r2SCAN meta-GGA run on ordered K0.5Na0.5InIBr (P2/m) finished: average volume per atom = 37.8 Å^3/atom
DFT (PBEsol) run on C1 Ga2 S1 (I-42d), at the lattice parameters of Al2CS finished: minimum optical phonon frequency ω_min at the Γ point (imaginary modes negative) = 111.7 cm-1, average high-frequency dielectric constant = 7.879, static refractive index n(0) averaged over directions = 2.807
optB88-vdW run on MgZr2Ti intermetallic (P4/mmm) finished: ΔE_f = 0.00 eV atom⁻¹
TASK run on MgTe (R-3m) finished: calculated smallest direct gap = 4.180 eV; vs lab value: MgTe (F-43m): band gap = 3.5 eV (quoted in the Experimental column of Table 1)
HSE06 hybrid DFT run on MoZn6 intermetallic (Fm-3m) finished: calculated band gap E_g = 0.00 eV
HSE06 hybrid DFT run on O5 Sb2 Si1 (Cmc21) (remark: doubtful: it relaxed to a cell whose proportions differ from the given one's by over 8%) finished: ΔE_f = -1.82 eV atom⁻¹
DD-r²SCANH run on ordered Sc0.25In0.25Al0.5N (P2/m), P = 4 GPa finished: calculated band gap E_g = 3.22 eV
PET-OMat-S (machine-learned potential) run on magnesium silicide MgSi (P21/m) finished: average volume per atom = 19.1 Å^3/atom
HSE06 hybrid DFT run on SnZn4Se5 (I-4m2) finished: calculated band gap E_g = 1.39 eV
HSE06 hybrid DFT run on CZTS (I-4), ε_biax = +2.4% in the (001) plane finished: calculated smallest direct gap = 1.196 eV
MACE-MPA-0 (machine-learned potential) run on HgMg3STe3 (P3m1) finished: average volume per atom = 32.2 Å^3/atom
r2SCAN meta-GGA run on As1 Au1 Sb1 (P3m1) finished: average volume per atom = 22.0 Å^3/atom
r²SCAN+D3(BJ) run on Br2 O1 Os1 (Immm), at the lattice parameters of OsOCl2 finished: density of states within about 0.2 eV of the Fermi energy = 0.226 states/eV per atom, Fermi velocity averaged over the Fermi surface = 7.904 10⁵ m/s
PET-OMat-S+D3(BJ) (machine-learned potential) run on potassium strontium cadmium sulfide K2SrCd2S4 (C2/m) finished: Hill shear modulus = 13.95 GPa, VRH Young's modulus = 35.84 GPa, frequency of the highest optical mode at Γ in the computed cell = 298.7 cm-1, Poisson's ratio ν_H in the Hill approximation = 0.285, longitudinal sound speed in the polycrystalline material = 3.598 km/s, shear sound speed (polycrystalline) = 1.974 km/s
DFT (PBEsol) run on Sr4Ga6O12Te (I-43m), on the lattice of Sr4Al6O12Te (remark: without LO-TO splitting) finished: highest phonon wavenumber at q = 0 (without LO–TO splitting) = 845 cm-1
HSE06 hybrid DFT run on La2AgIn3 intermetallic (Cm) finished: density of states within about 0.2 eV of the Fermi energy = 0.562 states/eV per atom
r2SCAN meta-GGA run on strontium orthotitanate (Pbam) finished: calculated band gap E_g = 3.07 eV; vs lab value: Sr2TiO4 (Ruddlesden-Popper n=1 layered perovskite, tetragonal, I4/mmm): band gap = 3.33 eV (powder, UV-Vis diffuse reflectance)
vdW-DF3-opt1 run on potassium lanthanum silver iodide K2LaAgI6 (P-3m1) finished: calculated band gap E_g = 2.15 eV
DFT (PBEsol) run on Ag3Cu intermetallic (P4/mmm) finished: ΔE_f = 0.05 eV atom⁻¹
TM run on Ge1 In2 Mg1 N4 (I-42m) finished: calculated band gap E_g = 0.85 eV
vdW-DF run on F1 I2 Y1 (P63/mmc), ε_biax = -1.5% in the (11-20) plane finished: calculated band gap E_g = 2.65 eV
DFT (PBEsol) run on ordered ReAs1.5P2.5 (P1) finished: Hill shear modulus = 93.24 GPa, VRH Young's modulus = 231.0 GPa, Poisson's ratio ν_H in the Hill approximation = 0.239, longitudinal sound speed in the polycrystalline material = 6.085 km/s, shear sound speed (polycrystalline) = 3.564 km/s, θ_D^el = 457.4 K
MACE-MPA-0 (machine-learned potential) run on lanthanum yttrium gallium germanide LaYGaGe (Amm2) finished: ΔE_f = -0.77 eV atom⁻¹
rVV10 run on ordered SnS1.5Te0.5 (P-3m1) (remark: without LO-TO splitting) finished: highest phonon wavenumber at q = 0 (without LO–TO splitting) = 277 cm-1